With revPBE+D3(BJ), we obtain for a freestanding sheet of Sn2NBr (space group No. 31) (1 ML) an ionization potential of 5.44 eV.
Calculations on a freestanding sheet of NiO8ICl (space group No. 146) (1 ML) with r2SCAN (remark: doubtful) yield an ionization potential of 8.65 eV.
With HSE06@PBE, we obtain for a freestanding sheet of mercury(II) sulfate an ionization potential of 8.69 eV.
With r2SCAN, we obtain for the (100) Ge2Si surface (space group No. 74) (film thickness: 4.0 Å, termination: H) an ionization potential of 5.09 eV.
With PBE, we obtain for the (10-10) ordered Mg0.5Zn0.5O surface (space group No. 166) (4.4 Å thin film) an ionization potential of 4.17 eV.
Calculations on the (0001) GaAlO3 surface (space group No. 148) (13.3 Å thin film) with HSE06@PBE yield an ionization potential of 7.93 eV.
With rSCAN, we obtain for the (110) cubic dilithium sulfide surface (8.1 Å thin film) an ionization potential of 5.68 eV.
With r2SCAN+D3(BJ), we obtain for a freestanding sheet of I-copper tungsten sulfide (2 monolayers) an ionization potential of 5.88 eV.
With revTPSS, we obtain for the (11-20) In3P2As surface (space group No. 156) (8.4 Å thin film) an ionization potential of 5.12 eV.
With HSE06@PBE, we obtain for the (010) MgCd2SeTe2 surface (space group No. 8) (6.7 Å thin film) an ionization potential of 6.04 eV.
With PBE, we obtain for the (010) SnGeSi4 surface (space group No. 44) (film thickness: 6.1 Å, termination: H) an ionization potential of 4.61 eV.
With PBEsol, we obtain for a (110) thin film of caesium iodide (≈10-Å-thick layer) an ionization potential of 4.97 eV.
With HSE06, we obtain for the (11-20) GeSi2 surface (space group No. 156) (film thickness: 3.9 Å, termination: H) an ionization potential of 5.47 eV.
With PBEsol, we obtain for the (0001) hexagonal lanthanum sesquioxide surface (6.0 Å thin film) an ionization potential of 5.63 eV.
Calculations on the (110) surface of MgCdSe2 (space group I-42d) (8.5 Å film) with PBE+D3(BJ) yield an ionization potential of 6.09 eV.
Calculations on the (11-20) rhombohedral cadmium metastannate surface (11.0 Å thin film) with r2SCAN yield an ionization potential of 7.05 eV.
With optB88-vdW, we obtain for a sheet of HfZrSn2S8 (space group Pm) (2 layers) an ionization potential of 6.84 eV.
Calculations on a (100) film of GaAl2As3 (about 8 Å thick ({110} on the underlying cubic axes), with Sb for the outermost As) with r2SCAN yield an ionization potential of 4.87 eV.
With LDA, we obtain for a freestanding sheet of 3R-moly disulfide (space group No. 160) (2 monolayers) (remark: doubtful) an ionization potential of 5.49 eV. In experiments on MoS2 (2H monolayer, P63/mmc), the ionisation energy is 6.02 eV (monolayer, UPS).
Calculations on the (110) zinc-blende indium monoantimonide surface (13.7 Å thin film) with LDA yield an ionization potential of 4.69 eV. In the lab, it shows an ionisation energy of 4.77 eV (single crystal, (110) face, photoelectric threshold).
Calculations on the (0001) lutetium oxide fluoride surface (space group No. 166) (12.4 Å thin film) with HSE06@PBE yield an ionization potential of 7.86 eV.
Calculations on the (010) surface of Sc3AlN4 (space group C2/m) (6.2 Å film) with PBEsol yield an ionization potential of 3.54 eV.
With r2SCAN, we obtain for the (110) surface of MgGeAs2 (space group I-42d) (10.6 Å film) an ionization potential of 5.44 eV.
Calculations on the (110) 3C-aluminium nitride surface (7.7 Å thin film) with RPBE yield an ionization potential of 5.32 eV. As measured, AlN (P63mc) has an ionisation energy of 9.5 eV (air-exposed epitaxial film, unchanged after sputter and anneal, synchrotron ARUPS).